Q: What does rVV10 give for 3R-NbSe2 (space group R3m) (-1% biaxial strain in the (0001) plane)?
A: The average volume per atom is 22.5 Å³/atom.
In experiments on unstrained NbSe2 (R3m), the volume is 21.62 Å³/atom (diffraction).

Task: estimate the LDA (VWN) result for Hf2NbN (hafnium niobium nitride) (space group Cmmm).
Answer: theoretical band gap Eg 0.00 eV

Q: What does HSE give for HfScTi2P2 (hafnium scandium titanium phosphide) (space group P4mm)?
A: The average volume per atom is 16.1 Å³/atom.

Q: What does RPA@r2SCAN give for cubic ZrO2 (space group Fm-3m)?
A: The enthalpy of formation is -3.65 eV/atom.
In the lab, ZrO2 (α, monoclinic, P21/c) shows a formation enthalpy of -263.04 kcal/mol, or -3.8022 eV/atom (single crystal, 298.15 K).

Task: estimate the r²SCAN result for LaSrS2F (space group P4/nmm) (remark: doubtful).
Answer: harmonic average of the effective mass of holes over crystal directions 1.493 m_0

Q: What does GGA-PBEsol give for RbInSe (rubidium indium selenide) (space group Cmcm) ([010] axis strained uniaxially by -1%)?
A: The E_strain is 0.439 meV per atom and the uniaxial normal stress (compression negative) is -0.429 GPa.

Task: estimate the GW (G0W0 from PBEsol) result for ordered Rb2S0.5Se0.5 (space group P4/mmm) (at the lattice parameters of K4SSe).
Answer: theoretical minimum direct band gap 3.556 eV

Task: estimate the EAM (force field) result for the Ti-Ni-Cu-Al compound TiNiCuAl (space group F-43m) (at 8 gigapascals).
Answer: average volume per atom 13.2 Å³/atom

Q: What does HSE give for PtCoSi (platinum cobalt silicide) (space group F-43m)?
A: The enthalpy of formation is -0.44 eV/atom.

Task: estimate the AM05 result for Cs2KIrBr6 (cesium potassium iridium bromide) (space group Fm-3m).
Answer: Hill-averaged Poisson ratio 0.306, longitudinal acoustic velocity (polycrystalline average) 2.244 km/s, polycrystalline transverse sound velocity 1.186 km/s and Debye characteristic temperature from elastic data 119.7 K

Q: What does SCAN give for Sn2CSi5 (space group Cmm2)?
A: The theoretical band gap Eg is 0.00 eV.

Task: estimate the HSE12 result for ordered Cd0.75Zn0.25S0.75Se0.25 (space group P3m1).
Answer: theoretical band gap Eg 2.12 eV

Q: What does r²SCAN give for zinc metagermanate (space group Amm2) (+3% strain along [010], no Poisson relaxation)?
A: The mean nearest-neighbor separation is 1.817 Å, the shortest Zn–X distance (X in the first shell) is 2.040 Å and the longest Zn bond length in the first coordination shell is 2.131 Å.

Task: estimate the rMS-RPBEl result for SnPb2Se3 (tin lead selenide) (space group P-3m1) (remark: doubtful: it includes the strain energy of another functional's geometry).
Answer: enthalpy of formation -0.41 eV/atom

Task: estimate the HSE result for IrLiAs2O6 (space group R3) (remark: doubtful: it relaxed to a cell whose proportions differ from the given one's by over 8%).
Answer: average volume per atom 13.0 Å³/atom

Q: What does MN12-SX give for Hg3GeO4 (space group P1)?
A: The theoretical band gap Eg is 2.71 eV.

Q: What does GGA-PBEsol give for CsOsF6 (space group R-3m)?
A: The lowest zone-center optical phonon frequency (negative if imaginary) is -25.68 cm-1.

Task: estimate the HSE result for MoTa2W3 (space group P2/m).
Answer: theoretical band gap Eg 0.00 eV

Q: What does r²SCAN give for Sc2Se2Te (space group Immm) (at 2 GPa)?
A: The average volume per atom is 26.0 Å³/atom.

Q: What does DFT-LDA give for W2Ti3C5 (tungsten titanium carbide) (space group P-6m2)?
A: The density of states within about 0.2 eV of the Fermi energy is 0.685 states/eV per atom and the maximum site-projected spin moment is 0.000 μ_B.

Task: estimate the GGA-PBEsol result for V4TiO8 (space group C2/m) (remark: not the ground state).
Answer: enthalpy of formation -2.43 eV/atom

Q: What does r²SCAN give for SrHSI (space group P63mc)?
A: The average volume per atom is 30.2 Å³/atom.

Q: What does GGA-PBEsol give for Tl2PBi (space group I-42d)?
A: The enthalpy of formation is 0.25 eV/atom.

Q: What does r²SCAN give for the Ni-Ag-In compound Ni2AgIn3 (space group Cmmm)?
A: The density of states within about 0.2 eV of the Fermi energy is 0.482 states/eV per atom, the polarization-averaged intraband plasma energy is 5.563 eV and the bulk resistivity × MFP, directional mean is 11.65 10⁻¹⁶ Ω m².

Task: estimate the HSE06+BSE result for aluminum niobate (space group I-4m2) (under biaxial strain of -1% in the (001) plane).
Answer: lowest direct exciton binding energy 0.515 eV and E_opt (first bright exciton) 2.587 eV

Task: estimate the PET-OMAD-S (machine-learned potential) result for In3Ni3Rh3ScY2 (space group Imm2) (+1% (010) biaxial strain, out-of-plane dimension fixed).
Answer: E_strain 2.930 meV per atom and average in-plane stress (σxx + σyy)/2 (tensile > 0) 2.745 GPa

Q: What does GGA-PBEsol give for Hf2MoN3 (hafnium molybdenum nitride) (space group Immm)?
A: The density of states within about 0.2 eV of the Fermi energy is 0.366 states/eV per atom, the modulus of rigidity (Hill average) is 115.4 GPa, the aggregate Young's modulus Y (VRH) is 306.8 GPa, the Hill-averaged Poisson ratio is 0.330, the longitudinal acoustic velocity (polycrystalline average) is 6.019 km/s and the polycrystalline transverse sound velocity is 3.034 km/s.

Task: estimate the GW (G0W0 from r2SCAN) result for ordered Mg0.2Zn0.8S0.6Se0.4 (space group R3m) ([1-100] axis strained uniaxially by +3.6%).
Answer: theoretical minimum direct band gap 2.840 eV

Task: estimate the DD-RSH-CAM result for ordered Ge0.5Si0.5C (space group P-6m2) (at 1.5 gigapascals).
Answer: theoretical minimum direct band gap 2.352 eV

Task: estimate the r²SCAN result for TlRb3Si2Se6 (space group P1) (remark: doubtful).
Answer: harmonic average of the effective mass of holes over crystal directions 1.650 m_0

Q: What does r2SCAN+D3(BJ) give for Sb2STeSe (space group P2/m)?
A: The ρ_calc is 5.709 g cm⁻³, the mean nearest-neighbor separation is 2.825 Å, the a-axis length is 7.027 Å, the cell length b is 4.067 Å, the lattice parameter c is 10.04 Å and the β (conventional cell) is 102.2 degrees.

Q: What does r²SCAN give for the La-Ti-Ir compound LaTi2Ir3 (space group P4/mmm)?
A: The lowest zone-center optical phonon frequency (negative if imaginary) is 70.85 cm-1.